First-principles data

Within GFN1-xTB (tight binding), B5N3As2 [Cm] (-1% biaxial strain in the (001) plane) is found to have an energy relative to the unstrained cell of 2.988 meV/atom and a mean in-plane stress, positive in tension of -5.643 GPa.

RuPtPdNi5 [P4/mmm] was studied in PET-OMat-S (machine-learned potential), where its volume equals 12.4 Å³ per atom.

Within GW (G0W0 from HSE06), In6WO12 [R-3] (on the lattice of Tl6WO12) is found to have a calculated smallest direct gap of 2.924 eV.

Within revM06, C34H30N4S2 [P-1] is found to have a calculated band gap of 2.36 eV.

In2B2P3As [P3m1] was studied in vdW-DF-cx, where its formation energy equals 0.06 eV per atom.

Y2CuAgSe4 [Pm] (+1.2% biaxial strain in the (001) plane) was studied in MACE-MPA-0 (machine-learned potential), where its energy relative to the unstrained cell equals 2.172 meV/atom and its mean in-plane stress, positive in tension equals 1.119 GPa.

Within vdW-DF-cx, PtN2O2 [R-3m] is found to have a formation energy of -0.49 eV per atom.

Within SG4, NbCu2 [I4/mmm] (on the lattice of MoCu2) is found to have a bulk modulus of 221 GPa.

Within LDA, ZrNiSi2 [Pmn21] (remark: doubtful: it includes the strain energy of another functional's geometry) is found to have a formation energy of -0.72 eV per atom.

MnIr2Al4 [R-3m] was studied in MACE-MPA-0 (machine-learned potential), where its bulk modulus equals 158 GPa.

Experimentally, Cs2UCl6 (P-3m1) has a volume of 32.61 Å³/atom (diffraction). cesium hexachlorouranate(IV) [P-3m1] was studied in r2SCAN, where its volume equals 33.1 Å³ per atom.

Within PBEsol, Ti4MoCN2 [P-6m2] is found to have a volume of 11.3 Å³ per atom.

Zn2LuSbO6 [C2/m] was studied in r2SCAN, where its median energy of the optical transitions equals 9.344 eV.

ordered Hf0.8Ti0.2SSe [P3m1] (+2% biaxial strain in the (0001) plane) was studied in vdW-DF2 (remark: doubtful: the gap is so narrow that the bands may be crossed or inverted), where its calculated band gap equals 0.12 eV.

Within LDA, ordered Cs0.5K0.5Te0.5Se0.5 [P3m1] (+1.2% uniaxial strain along [11-20]) is found to have a volume of 39.6 Å³ per atom.

Within PBEsol, La4Y3AlO12 [P-1] (+1.2% biaxial strain in the (100) plane) is found to have an energy relative to the unstrained cell of 2.603 meV/atom and a mean in-plane stress, positive in tension of 2.585 GPa.

Within optB88-vdW, RbBaHgBi [F-43m] is found to have a volume of 40.1 Å³ per atom.

IrSeF [P3m1] was studied in rev-vdW-DF2 (remark: doubtful), where its mean electron effective mass equals 0.88 electron masses.

La3Ni2 [I4/mmm] was studied in r2SCAN, where its volume equals 25.9 Å³ per atom.

As measured, CsHgNO3Cl2 (P63/mmc) has a band gap of 3.1 eV. Within r2SCAN, CsHgNO3Cl2 [P63/mmc] is found to have a calculated smallest direct gap of 3.454 eV.

Within LDA, CoIn [Pm-3m] is found to have a calculated band gap of 0.00 eV.

CdH2F4 [Fddd] was studied in vdW-DF2, where its lowest optical phonon at the zone centre (negative if imaginary) equals 29.05 cm⁻¹.

In experiments on CoPd (phase not stated), the ordered moment is 2 μB (for Co, neutron diffraction). Within AM05, CoPd [Pm-3m] is found to have a density of states within about 0.2 eV of the Fermi level of 1.671 states/eV per atom, a mean Fermi velocity of 2.345 10⁵ m/s, a spin polarisation near the Fermi level of -87.92 % and a largest spin moment on one atom of 1.945 μB.

ordered Ta0.5Nb0.5VO3 [R3] (spins ferromagnetic) was studied in BLYP, where its net magnetic moment equals 0.40 μB per atom.